Q: What does DFT-HSE06 give for Ba₂HgWO₆ (barium mercury tungsten oxide) (space group I4/m, tetragonal)?
A: The calculated minimum direct band gap is 3.78 eV, the bandgap calculated with spin–orbit coupling (SOC) is 3.29 eV, the calculated density is 8.38 g cm⁻³ and the formation energy with respect to competing phases is 79 meV/atom.

Task: estimate the DFT-HSE06 result for CsCuHfSe3 (space group Cmcm).
Answer: calculated minimum direct band gap 1.14 eV
In the lab, it shows a band gap of 1.2 eV (powder, diffuse reflectance).

Q: What does r2SCAN+rVV10 give for SrThTe₄ (strontium thorium telluride) (space group P2₁, monoclinic)?
A: The calculated minimum direct band gap is 0.73 eV.

Task: estimate the DFT-HSE06 result for Sc₂Cr₄InGa intermetallic (space group R-3m, rhombohedral).
Answer: calculated minimum direct band gap 1.81 eV

Task: estimate the r2SCAN+rVV10 result for Be₂B₃P₇O₂₄ (space group P2/c, monoclinic).
Answer: calculated minimum direct band gap 7.32 eV

Task: estimate the DFT-HSE06 result for Rb₂AuSb (rubidium gold antimonide) (space group Cmcm, orthorhombic).
Answer: calculated minimum direct band gap 1.67 eV

Q: What does DFT-HSE06 give for AcScO3 (space group R-3c)?
A: The calculated minimum direct band gap is 5.74 eV.

Q: What does DFT-r2SCAN give for Cs₂LiGaF₆ (cesium lithium gallium fluoride) (space group P4/nmm, tetragonal)?
A: The calculated minimum direct band gap is 7.10 eV.

Q: What does DFT-HSE06 give for CaSiF₆ (space group R-3, rhombohedral)?
A: The calculated minimum direct band gap is 10.52 eV.

Q: What does DFT-HSE06 give for Pb₃GeS₄ (space group P2₁3, cubic)?
A: The calculated minimum direct band gap is 1.82 eV.

Task: estimate the DFT-HSE06 result for CsLi₂As (cesium lithium arsenide) (space group Pmmn, orthorhombic).
Answer: calculated minimum direct band gap 1.42 eV

Q: What does HSE06+D3 give for KInS2 (space group I4/mcm)?
A: The calculated minimum direct band gap is 3.41 eV, the calculated density is 3.80 g cm⁻³ and the formation energy with respect to competing phases is -57 meV/atom.

Q: What does DFT-HSE06 give for KVBr₆ (potassium vanadium bromide) (space group R-3, rhombohedral)?
A: The calculated minimum direct band gap is 1.22 eV.

Q: What does r2SCAN+rVV10 give for LiBeCl₃ (lithium beryllium chloride) (space group C2/m, monoclinic)?
A: The calculated minimum direct band gap is 6.81 eV.

Task: estimate the DFT-HSE06 result for CdBr₂ (cadmium bromide) (space group P-3m1, trigonal).
Answer: calculated minimum direct band gap 4.21 eV
As measured, CdBr2 (R-3m) has a band gap of 4.5 eV.

Task: estimate the DFT-HSE06 result for Ac₂MgTiO₆ (actinium magnesium titanium oxide) (space group P2₁/m, monoclinic).
Answer: calculated minimum direct band gap 4.34 eV